## Ge<sub>2</sub>SSe [No. 166]
optB88-vdW results
remark: without LO-TO splitting
top optical phonon: 193 cm-1

## CoIr [No. 166], (0001)-plane biaxial strain: -0.8%
DFT-PBEsol results
lattice constant a: 2.614 Å
lattice constant c: 12.46 Å
density: 16.96 g/cm³
mean distance to the nearest neighbour: 2.568 Å
shortest distance from Ir to its first shell of neighbours: 2.568 Å
longest distance from Ir to its first shell of neighbours: 2.614 Å

## WS<sub>2</sub> [No. 194], uniaxial strain ∥ [11-20]: +1%
GFN1-xTB (tight binding) results
energy relative to the unstrained cell: 1.005 meV/atom
uniaxial stress, positive in tension: 1.872 GPa

## berlinite-type BPO<sub>4</sub>, (0001)-plane biaxial strain: +2%
HSE06@PBE results
calculated band gap: 9.07 eV

## ZnMgO<sub>2</sub> [No. 31], (001)-plane biaxial strain: +2%
DFT-PBEsol results
mean electron mass: 0.26 m_e

## AlInPAs [R3m], +0.8% biaxial strain in the (11-20) plane
DFT (r2SCAN) results
hole mass (harmonic mean over directions): 0.211 m_e

## CsCl-type MnNi
WC results
net moment: 2.16 μB/atom

## TiSeTe [No. 187], in the MoSeTe lattice
rev-vdW-DF2 results
density of states within about 0.2 eV of the Fermi level: 0.711 states/eV per atom

## InGaAlAs3 [Imm2]
PET-OMAD-S (machine-learned potential) results
volume: 24.5 Å³/atom

## Zr<sub>3</sub>HfO<sub>8</sub> [No. 115], (001)-plane biaxial strain: -0.75%
DFT-PBE results
lattice constant a: 3.589 Å
lattice constant c: 10.58 Å
density: 7.069 g/cm³
mean distance to the nearest neighbour: 2.069 Å
shortest distance from O to its first shell of neighbours: 2.065 Å
longest distance from O to its first shell of neighbours: 2.071 Å

## Zr<sub>2</sub>SrCaO<sub>6</sub> [No. 123]
DFT-PBEsol results
calculated band gap: 3.28 eV

## In2GaAlSb4 [Pmm2], -1% biaxial strain in the (001) plane
DFT-PBEsol results
lattice constant a: 4.430 Å
lattice constant b: 8.862 Å
lattice constant c: 6.387 Å
density: 5.386 g/cm³
mean distance to the nearest neighbour: 2.698 Å
shortest distance from In to its first shell of neighbours: 2.793 Å

## ZnMgCl<sub>4</sub> [No. 65]
HSE06@PBE results
calculated band gap: 4.71 eV

## SnSiC<sub>2</sub> [No. 156]
DFT-PBEsol results
lattice constant a: 3.320 Å
lattice constant c: 16.41 Å
density: 5.431 g/cm³
mean distance to the nearest neighbour: 1.965 Å
shortest distance from Sn to its first shell of neighbours: 2.095 Å
longest distance from Sn to its first shell of neighbours: 2.199 Å

## HfTe2 [P-3m1], +2.4% uniaxial strain along [0001]
DFT (LDA) results
calculated band gap: 0.00 eV

## HfSnSe4 [P-3m1]
SevenNet-l3i5 (machine-learned potential) results
remark: doubtful: it includes the strain energy of another functional's geometry
energy of formation: -0.82 eV/atom

## BiMn<sub>5</sub>Zr<sub>12</sub> [No. 71]
DFT-PBE results
largest spin moment on one atom: 0.200 μB

## InGaN2 [Pmc21]
PET-MAD-S 1.6 (machine-learned potential) results
remark: without LO-TO splitting
top optical phonon: 659 cm-1

## TaInSr<sub>2</sub>O<sub>6</sub> [No. 12]
WC results
calculated band gap: 3.72 eV
experiment: TaInSr2O6 (P21/c): band gap = 3.84 eV (powder, diffuse reflectance)

## Mo<sub>2</sub>WTaSe<sub>8</sub> [No. 156], (0001)-plane biaxial strain: +2%
GFN1-xTB (tight binding) results
density of states within about 0.4 eV of the Fermi level: 0.283 states/eV per atom
energy relative to the unstrained cell: 8.068 meV/atom
mean in-plane stress, positive in tension: 3.200 GPa

## SnRuSr<sub>2</sub>O<sub>6</sub> [No. 87]
DFT-PBE results
remark: doubtful: it includes the strain energy of another functional's geometry
energy of formation: -1.89 eV/atom

## cubic Na<sub>2</sub>S, (001)-plane biaxial strain: +0.8%
DFT (LDA) results
volume: 22.0 Å³/atom
experiment: unstrained Na2S (Fm-3m): volume = 23.39 Å³/atom (diffraction)

## TiO<sub>2</sub> [No. 137], in the ZrO<sub>2</sub> lattice
B3LYP results
calculated band gap: 3.45 eV
experiment: unstrained TiO2 (anatase, I41/amd): band gap = 3.2 eV (bulk)

## Mo<sub>3</sub>WSe<sub>8</sub> [No. 187], applied [0001]–[11-20] shear of +1.5%
PBE+D3(BJ) results
energy relative to the unstrained cell: 0.310 meV/atom
shear stress: 0.334 GPa

## ZnSnSeTe [No. 156]
DFT-PBEsol results
density: 5.202 g/cm³
mean distance to the nearest neighbour: 2.642 Å
lattice constant a: 4.045 Å
lattice constant c: 8.801 Å
mean distance from the Sn site to its 4 nearest neighbours: 3.091 Å

## ZrAl<sub>2</sub>BaO<sub>6</sub> [No. 155]
DFT-PBEsol results
volume: 10.8 Å³/atom

## In<sub>2</sub>SeS, freestanding sheet
DFT (LDA) results
lowest optical phonon at the zone centre (negative if imaginary): 40.11 cm⁻¹

## CdZnSSe [P3m1]
GW (G0W0 from PBEsol) results
calculated band gap: 1.89 eV
experiment: Cd0.5Zn0.5S0.5Se0.5 (wurtzite, P63mc): band gap = 2.45 eV (film, 300 K, optical transmission)

## TiSi [Pm-3m], at 1.5 GPa
DFT-PBEsol results
density of states within about 0.2 eV of the Fermi level: 1.515 states/eV per atom
mean Fermi velocity: 2.603 10⁵ m/s

## ZrPbO<sub>2</sub>Se [No. 123], under 7.5 GPa pressure
DFT-PBEsol results
lowest optical phonon at the zone centre (negative if imaginary): -220.7 cm⁻¹

## SnScGeSbSe<sub>5</sub> [No. 156], (0001)-plane biaxial strain: -1%
DFT (LDA) results
remark: doubtful: it includes the strain energy of another functional's geometry
energy relative to the unstrained cell: -8.787 meV/atom

## HfPbN<sub>2</sub> [No. 156]
PBE+D3(BJ) results
volume: 19.4 Å³/atom